First-principles data

Measurements on MgSiP2 (I-42d) find a band gap of 2.34 eV (chalcopyrite, UV-vis-NIR transmittance). At the HSE06@PBE level, chalcopyrite MgSiP2 (#122) shows a calculated direct band gap of 1.934 eV.
When GaAlO3 (alloy, R-3c) is measured, the band gap is 6.45 eV (film, XPS energy-loss onset). At the PBE0@PBE level, monoclinic GaAlO3 (#12) shows a calculated direct band gap of 6.097 eV.
At the DFT-r2SCAN level, ZnCd2WN4 (Pc) (+1.5% biaxial strain in the (001) plane) shows a calculated direct band gap of 1.796 eV.
According to PBEsol0, TaVO5 (#1) (on the lattice of TaNbO5) has a calculated direct band gap of 3.770 eV.
At the PBE0@PBE level, K2SeBr6 (Fm-3m) (+1% biaxial strain in the (001) plane) shows a calculated direct band gap of 3.683 eV.
At the DFT-PBEsol level, ordered HfGe0.5Si0.5O4 (#47) shows a calculated direct band gap of 1.635 eV.
According to rSCAN, HfGe2Si3N8 (#5) has a calculated direct band gap of 2.542 eV.
At the HSEsol level, ordered Mg0.75Zn0.25O (#221) shows a calculated direct band gap of 4.846 eV.